DFT results

With BLYP, we obtain for Ag2CoAl (P3m1, No. 156) (at 2.5 GPa) a theoretical VBM–CBM gap of 0.00 eV.
Calculations on LaYO3 (P3m1) (+2% biaxial strain in the (0001) plane) with PBEsol yield an atomic volume of 14.9 Å3/atom.
Calculations on a sheet of VSnS4 with PBE yield a net magnetization of 0.12 μB per atom.
As measured, unstrained HfNCl (R-3m) has a highest zone-centre phonon of 633 cm⁻¹ (Raman spectroscopy). With PBE+D3(BJ), we obtain for HfNCl (R-3m) (+1.5% biaxial strain in the (0001) plane) (remark: without LO-TO splitting) an ω_max(Γ) of 621 cm-1.
Calculations on GaAl2P3 (P3m1, No. 156) with GFN1-xTB (tight binding) yield an atomic volume of 21.8 Å3/atom.
Calculations on W4GaS8 (F-43m, No. 216) ((001)-plane biaxial strain: -0.75%) with GFN1-xTB (tight binding) (remark: doubtful: the average over energy may be far from the value at the Fermi level itself, and can even change the other way) yield a D(E) averaged from about 0.4 eV below to about 0.4 eV above EF of 0.390 states/eV per atom.
With PBE+D3(BJ), we obtain for CuSnO2 (P4mm, No. 99) ((001)-plane biaxial strain: -1.2%) (remark: doubtful) an atomic volume of 15.5 Å3/atom.
Measurements on unstrained AuAl2 (Fm-3m) find a volume of 18.00 Å³/atom (diffraction). Calculations on purple plague (AuAl2) (Fm-3m) (+0.8% uniaxial strain along [001]) with PBEsol yield an atomic volume of 18.3 Å3/atom.
With PBEsol, we obtain for BiInH6 (P4/mmm) (P4/mmm order with 67% unlike pairs) an atomic volume of 16.0 Å3/atom.
Calculations on Si7C (P3m1, No. 156) with r²SCAN yield a mass per unit volume of 2.461 g cm⁻³, an average distance from each atom to its closest neighbor of 2.183 Å, a unit-cell edge length a of 3.649 Å, a unit-cell edge length c of 12.21 Å and an average distance from the Si site to its first coordination shell of 2.274 Å.
Calculations on ScInS2Te (Imm2) with PBE yield an atomic volume of 33.7 Å3/atom.
Calculations on In3GaSe3S (P3m1, No. 156) ((0001)-plane biaxial strain: +1%) with SevenNet-l3i5+D3(BJ) (machine-learned potential) yield an atomic volume of 28.1 Å3/atom.
When unstrained BiOCl (P4/nmm) is measured, the smallest direct gap is 3.5 eV (298 K, optical absorption). With PBE+D3(BJ), we obtain for matlockite-type bismuth oxychloride (under uniaxial strain of +4.5% in the [110] direction) a theoretical direct band gap of 2.534 eV.
With PBEsol, we obtain for Ba3SeTe2 (P-6m2, No. 187) (in the Pb3SeTe2 lattice) an elastic stiffness constant C33 of 112.1 GPa and an elastic stiffness constant C44 of 56.39 GPa.
Calculations on CoVO4 (Cmmm, No. 65) ((010)-plane biaxial strain: +1%) with CHGNet 0.3.0 (machine-learned potential) yield an E_strained − E_unstrained of 1.646 meV/atom and an average of the two in-plane principal stresses (tension taken as positive) of 2.578 GPa.
Calculations on AgCu2Co (P-6m2, No. 187) (in the AgCu2Al lattice) with PBE yield a net magnetization of 0.43 μB per atom.
Calculations on Co3PtSi8 (Cmmm, No. 65) with SevenNet-l3i5 (machine-learned potential) yield a Hill shear modulus of 32.24 GPa and a VRH Young's modulus of 90.73 GPa.
Calculations on CoPdNi2 (Pmm2, No. 25) ((010) in-plane biaxial strain of +2.4%, no out-of-plane cell relaxation) with PBEsol yield a theoretical VBM–CBM gap of 0.00 eV.
Calculations on WMo2S6 (P3m1, No. 156) with PET-OMAD-S+D3(BJ) (machine-learned potential) yield an atomic volume of 16.3 Å3/atom.
With PBE+U, we obtain for Ca2FeSbO6 (P2_1/m, No. 11) a net magnetization of 0.00 μB per atom.
With HSE03, we obtain for NiAs2O6 (P-31m) a net magnetization of 0.22 μB per atom.
Calculations on Sc2SeTe2 (R-3m, No. 166) with PBE+D3(BJ) yield a mass per unit volume of 5.435 g cm⁻³, an average distance from each atom to its closest neighbor of 2.816 Å, a unit-cell edge length a of 3.931 Å, a unit-cell edge length c of 29.05 Å and an average nearest-neighbor distance at the 6-coordinate Sc site of 2.816 Å.
With PBE, we obtain for Sc2AlP3 (P-6m2, No. 187) (in the Sc2AlAs3 lattice) a D(E) averaged from about 0.2 eV below to about 0.2 eV above EF of 0.181 states/eV per atom.
With PBE, we obtain for SnSi3CGe3 (Amm2) (+2% uniaxial strain along [010]) a D(E) averaged from about 0.2 eV below to about 0.2 eV above EF of 0.255 states/eV per atom, an E_strained − E_unstrained of 2.045 meV/atom and a σ (uniaxial, tension positive) of 1.540 GPa.